{"formula": "VSnSe4", "sg": "P-3m1", "case": "+0.75% biaxial strain in the (0001) plane", "xc": "PBE+D3(BJ)", "lattice constant a [Å]": 3.676, "lattice constant c [Å]": 11.54, "density [g/cm³]": 5.972, "mean distance to the nearest neighbour [Å]": 2.618, "shortest distance from V to its first shell of neighbours [Å]": 2.550, "longest distance from V to its first shell of neighbours [Å]": 2.550}
{"formula": "In2GaAlAs4", "sg": "Pm", "case": "+1.5% biaxial strain in the (100) plane", "xc": "PBE", "lattice constant a [Å]": 6.888, "lattice constant b [Å]": 4.271, "lattice constant c [Å]": 7.382, "density [g/cm³]": 4.787, "mean distance to the nearest neighbour [Å]": 2.551, "shortest distance from Al to its first shell of neighbours [Å]": 2.488}
{"formula": "InGa3Te4", "sg": "P3m1", "case": "+1.5% uniaxial strain along [1-100]", "xc": "rVV10", "lattice constant a [Å]": 4.282, "density [g/cm³]": 5.232, "mean distance to the nearest neighbour [Å]": 2.675, "shortest distance from In to its first shell of neighbours [Å]": 2.660, "longest distance from In to its first shell of neighbours [Å]": 2.872, "mean transverse strain [%]": -0.453}
{"formula": "AgCrSSe", "sg": "R3m", "case": "at 1.5 GPa", "xc": "PBE", "lattice constant a [Å]": 3.619, "lattice constant c [Å]": 20.67, "density [g/cm³]": 5.758, "mean distance to the nearest neighbour [Å]": 2.440, "shortest distance from Se to its first shell of neighbours [Å]": 2.549, "longest distance from Se to its first shell of neighbours [Å]": 2.782}
{"formula": "Mn3Sn", "sg": "P63/mmc", "xc": "PBEsol", "lattice constant a [Å]": 5.367, "lattice constant c [Å]": 4.248, "density [g/cm³]": 8.884, "mean distance to the nearest neighbour [Å]": 2.494, "shortest distance from Mn to its first shell of neighbours [Å]": 2.430, "longest distance from Mn to its first shell of neighbours [Å]": 2.937}
{"formula": "B11 TiAg", "sg": "P4/nmm", "xc": "PBEsol", "lattice constant a [Å]": 2.872, "lattice constant c [Å]": 8.034, "density [g/cm³]": 7.802, "mean distance to the nearest neighbour [Å]": 2.819, "shortest distance from Ti to its first shell of neighbours [Å]": 2.765, "longest distance from Ti to its first shell of neighbours [Å]": 2.893, "expt.": "a = 4.11 Å (tP4)"}
{"formula": "ordered Hf0.5Ti0.5O2", "sg": "Pc", "case": "+1.5% uniaxial strain along [001]", "xc": "r2SCAN", "lattice constant a [Å]": 4.811, "lattice constant b [Å]": 5.312, "lattice constant c [Å]": 5.070, "density [g/cm³]": 7.469, "mean distance to the nearest neighbour [Å]": 1.926, "shortest distance from Hf to its first shell of neighbours [Å]": 2.046, "expt.": "unstrained Hf0.5Ti0.5O2 (Pbcn): density = 7.21 g/cm³"}
{"formula": "chalcopyrite silver aluminum selenide", "case": "at 1.5 GPa", "xc": "PBE", "lattice constant a [Å]": 5.982, "lattice constant c [Å]": 11.00, "density [g/cm³]": 4.940, "mean distance to the nearest neighbour [Å]": 2.468, "shortest distance from Al to its first shell of neighbours [Å]": 2.407, "longest distance from Al to its first shell of neighbours [Å]": 2.407, "expt.": "AgAlSe2 (I-42d) at ambient pressure: a = 5.968 Å; AgAlSe2 (chalcopyrite, I-42d) at ambient pressure: density = 5.07 g/cm³ (X-ray)"}
{"formula": "cubic aluminum antimonide", "case": "+3% biaxial strain in the (111) plane", "xc": "PBEsol", "lattice constant a [Å]": 6.260, "density [g/cm³]": 4.033, "mean distance to the nearest neighbour [Å]": 2.676, "shortest distance from Sb to its first shell of neighbours [Å]": 2.676, "longest distance from Sb to its first shell of neighbours [Å]": 2.723, "strain normal to the (111) plane [%]": -1.618, "expt.": "unstrained AlSb (cubic, F-43m): density = 4.26 g/cm³ (298 K); unstrained AlSb (zincblende, F-43m): a = 6.136 Å (298 K)"}
{"formula": "cobalt ferrite", "sg": "Fd-3m", "xc": "PBEsol", "lattice constant a [Å]": 7.984, "density [g/cm³]": 6.124, "expt.": "a = 8.39 Å (spinel), density = 5.3 g/cm³ (given as specific gravity)"}
{"formula": "Zr5Sn3Se", "sg": "P63/mcm", "xc": "PBEsol", "lattice constant a [Å]": 8.542, "lattice constant c [Å]": 5.983, "density [g/cm³]": 7.829, "mean distance to the nearest neighbour [Å]": 2.835, "shortest distance from Zr to its first shell of neighbours [Å]": 2.692, "longest distance from Zr to its first shell of neighbours [Å]": 3.202}
{"formula": "ordered Mg0.5Zn0.5O", "sg": "P3m1", "xc": "PBEsol", "lattice constant a [Å]": 3.263, "lattice constant c [Å]": 15.40, "density [g/cm³]": 4.269, "mean distance to the nearest neighbour [Å]": 1.972, "shortest distance from O to its first shell of neighbours [Å]": 1.961, "longest distance from O to its first shell of neighbours [Å]": 1.989}